Co2Ga3 (P-3m1) by r2SCAN (remark: the magnetic order is undecided) -> net magnetic moment μ 0.27 μ_B/atom
ScSbO3 (Pmmn) by r2SCAN -> calculated density 5.42 g/cc, formation energy with respect to competing phases 309 meV/atom, cohesive energy 5.34 eV per atom
CaAuIn (Pnma, no. 62), (112) surface by r²SCAN+rVV10 -> workfunction 3.71 eV
BaPd$_2$Sb$_2$ (I4/mmm, no. 139) by r2SCAN -> min ω$_{opt}$(Γ) -36 cm⁻¹, maximum zone-center phonon frequency without the nonanalytic correction 160 cm⁻¹
Y$_2$Sc$_3$Rh$_2$ (C2/c, no. 15), (110) surface by r2SCAN -> workfunction 2.93 eV
MoRu$_2$ (Cmcm, no. 63) by r2SCAN -> net magnetic moment μ 0.00 μ_B/atom
Ac4AsTe3 (Cmmm), (201) surface by r2SCAN -> surface energy 0.50 J m-2
Ti3FeNi12 (P-6m2) by r2SCAN -> ΔE$_f$ -0.36 eV per atom
D019 Co$_3$Pt by r2SCAN -> charge-current spin polarization P$_j$ (majority spin positive) 78 %, minimum plasma energy ħω_p over all directions 5.38 eV, intraband plasma frequency maximised over crystal directions 6.27 eV, ρλ figure of merit 11.4 10⁻¹⁶ Ω m², (ρλ)_min (best transport axis) 9.1 10⁻¹⁶ Ω m², ρλ along the worst axis 13.1 10⁻¹⁶ Ω m²
yttrium heptatantalate (P$\bar{6}$c2, no. 188) by G0W0 from r²SCAN -> calculated smallest vertical QP gap minus fundamental QP gap (G₀W₀ without e–h interaction) 0.00 eV
ZrNbP (Pnma, no. 62), (210) surface by r2SCAN -> energy of hydrogen adsorption with the regularized-restored SCAN (r²SCAN) functional -1.25 eV, DFT-r2SCAN OH adsorption energy -2.17 eV, r2SCAN adsorption energy of H relative to that of OH 0.92 eV
MgZrBi (P4/nmm, no. 129) by r2SCAN -> ΔE$_f$ -0.44 eV per atom
TiWSi (Pnma, no. 62), (001) surface by r2SCAN -> workfunction 4.50 eV
ZrTe$_4$ (I4$_1$/a, no. 88) by r2SCAN -> ΔE$_f$ -0.56 eV per atom
WFeB (Pnma), (210) surface by r2SCAN (remark: on (210), nearest to W) -> r²SCAN barrier height E$_b$ for dissociative chemisorption of gaseous H$_2$ 0.06 eV
Mn$_{15}$Ni$_{16}$Ag (Fm$\bar{3}$m, no. 225) by r2SCAN -> ΔE$_f$ -0.26 eV per atom
Tb$_2$Ti$_2$O$_5$S$_2$ (I4/mmm, no. 139) by r2SCAN -> average volume per atom 14.9 A^3/atom [observed: volume 14.89 Å³/atom (diffraction)]
La$_6$Ge$_3$N$_2$ (I4/mmm, no. 139) by r2SCAN -> bulk modulus 63 GPa
TiSn2O6 (Cmmm) by r2SCAN -> average volume per atom 11.6 A^3/atom
GdCoSi (Pnma, no. 62) by r2SCAN -> bulk modulus 94 GPa
Ba$_3$BiN (P6$_3$/mmc, no. 194) by r²SCANh -> average volume per atom 34.3 A^3/atom
zinc-blende gallium mononitride, (110) surface by RPBE (remark: on (110), O nearest to Ga, H to N) -> ΔE‡(H$_2$O* dissociation, RPBE) 0.10 eV, E$_{TS}$ for H$_2$O dissociation in RPBE -0.87 eV
alpha-bismuth orthotantalate by r2SCAN -> electron polaron level depth (E$_{CBM}$ − ε$_{pol}$) 1.53 eV, stabilization energy due to electron self-trapping 0.37 eV
copper tetraborate (Cmcm, no. 63) by r²SCAN+U+rVV10 -> elastic shear modulus 146 GPa, E 362 GPa